At the GGA-PBE level, Mn2In2Al in No. 64 shows an a-axis length of 5.554 Å, a unit-cell parameter b of 18.62 Å and a cell length c of 6.755 Å. At the PBE+U level, VNbO2F3 in No. 2 shows an a-axis length of 5.024 Å, a unit-cell parameter b of 5.663 Å and a cell length c of 6.922 Å. At the r2SCAN+D3(BJ) level, ordered MoSe1.75Te0.25 in No. 8 shows an a-axis length of 27.00 Å, a unit-cell parameter b of 3.330 Å, a cell length c of 5.763 Å, a calculated density of 6.980 g/cc, an average distance from each atom to its closest neighbor of 2.542 Å and a cell angle beta (conventional cell) of 102.3 °. Measurements on Cs2Cu2TiSe4 (P42/mcm) find a = 5.852 Å (153 K, X-ray diffraction). At the GGA-PBEsol level, Cs2Cu2TiSe4 in No. 132 shows an a-axis length of 5.784 Å, a cell length c of 14.21 Å, a calculated density of 5.285 g/cc, an average distance from each atom to its closest neighbor of 2.685 Å, a shortest Cs–neighbor distance in the first coordination shell of 3.638 Å and a distance from cesium to the furthest atom in its first coordination sphere of 4.214 Å. At the GGA-PBE level, ScIn3O6 in No. 146 (biaxially strained by +0.8% in the (0001) plane) shows an a-axis length of 5.553 Å, a cell length c of 14.56 Å, a calculated density of 6.219 g/cc, an average distance from each atom to its closest neighbor of 2.131 Å, a shortest Sc–neighbor distance in the first coordination shell of 2.094 Å and a distance from scandium to the furthest atom in its first coordination sphere of 2.213 Å. At the r²SCAN level, ordered W0.375Mo0.625N in No. 12 shows an a-axis length of 12.45 Å, a unit-cell parameter b of 2.845 Å, a cell length c of 9.872 Å, a calculated density of 11.84 g/cc, an average distance from each atom to its closest neighbor of 2.155 Å and a cell angle beta (conventional cell) of 113.5 °. According to GGA-PBEsol, Hf2Zr2AuCu in No. 12 (biaxially strained by -4.5% in the (010) plane) has an a-axis length of 11.15 Å, a unit-cell parameter b of 3.375 Å, a cell length c of 6.132 Å, a calculated density of 11.95 g/cc, an average distance from each atom to its closest neighbor of 2.826 Å and a shortest Zr–neighbor distance in the first coordination shell of 2.809 Å. According to GGA-PBEsol, Ba4ScSbTa2O12 in No. 123 ([110] axis strained uniaxially by +2%) has an a-axis length of 5.884 Å, a cell length c of 8.333 Å, a calculated density of 7.312 g/cc, an average distance from each atom to its closest neighbor of 2.181 Å, a shortest Sc–neighbor distance in the first coordination shell of 2.001 Å and a distance from scandium to the furthest atom in its first coordination sphere of 2.213 Å. According to GGA-PBEsol, AuNiSe2 in No. 38 (under 4.5 GPa pressure) has an a-axis length of 16.76 Å, a unit-cell parameter b of 3.678 Å, a cell length c of 7.569 Å, a calculated density of 8.831 g/cc, an average distance from each atom to its closest neighbor of 2.357 Å and a shortest Se–neighbor distance in the first coordination shell of 2.296 Å. According to GGA-PBE, SrSnS3 in No. 38 has an a-axis length of 5.263 Å, a unit-cell parameter b of 7.539 Å, a cell length c of 6.438 Å, a calculated density of 3.933 g/cc, an average distance from each atom to its closest neighbor of 2.685 Å and a shortest Sn–neighbor distance in the first coordination shell of 2.566 Å. According to GGA-PBE, FeCoB2 in No. 11 (biaxially strained by -0.8% in the (001) plane) has an a-axis length of 3.928 Å, a unit-cell parameter b of 2.985 Å, a cell length c of 5.321 Å, a calculated density of 7.261 g/cc, an average distance from each atom to its closest neighbor of 1.951 Å and a shortest B–neighbor distance in the first coordination shell of 1.798 Å. According to GGA-PBEsol, CuSeO4 in Cmcm (+1.5% uniaxial strain along [100]) has an a-axis length of 5.578 Å, a unit-cell parameter b of 7.987 Å, a cell length c of 6.449 Å, a calculated density of 4.774 g/cc, an average distance from each atom to its closest neighbor of 1.721 Å and a shortest O–neighbor distance in the first coordination shell of 1.663 Å.